1. trigonal CdHgZnS3 in P3m1, No. 156, ε_biax = -1.2% in the (0001) plane: GW (G0W0 from PBE) theoretical energy gap 1.0 eV
2. trigonal InGa2As3 in P3m1, No. 156: vdW-DF-C09 theoretical energy gap 0.0 eV
3. orthorhombic Ga2AlN3 in Immm, No. 71, uniaxial strain ∥ [100]: -3%, transverse dimensions constant: WC theoretical energy gap 1.3 eV [lab value: Ga2AlN3 (alloy, P63mc): band gap 4.09 eV (film, photoluminescence peak)]
4. monoclinic InGa4AlN6 in Cm, No. 8, ε_biax = +2% in the (010) plane: MS2 theoretical energy gap 1.3 eV
5. tetragonal PbSnHf2O6 in P4/mmm, No. 123, under an applied pressure of 9 GPa: PBE theoretical energy gap 2.0 eV
6. GeSi3C3Sn in Pmm2, +3% uniaxial strain along [100], other dimensions held: PBE+D3(BJ) theoretical energy gap 0.0 eV
7. trigonal HfPtS2Se2 in P3m1, No. 156: LDA theoretical energy gap 0.5 eV
8. monoclinic Sn3Se2O4 in C2, No. 5: HSE06@PBE theoretical energy gap 1.6 eV
9. monoclinic Nb3W3C5 in Cm, No. 8, ε_biax = -0.8% in the (001) plane: r²SCAN theoretical energy gap 0.0 eV
10. orthorhombic Pb4Zr2Sb2O13 in Imm2, No. 44, uniaxial strain ∥ [100]: -3.6%, transverse dimensions constant: PBE0@PBE theoretical energy gap 3.2 eV
11. orthorhombic AuMn2VO4 in Pmmm, No. 47: LDA (VWN) theoretical energy gap 0.0 eV
12. tetragonal LuPb2AsO6 in P4/mmm, No. 123, under an applied pressure of 20 GPa: PBE theoretical energy gap 0.0 eV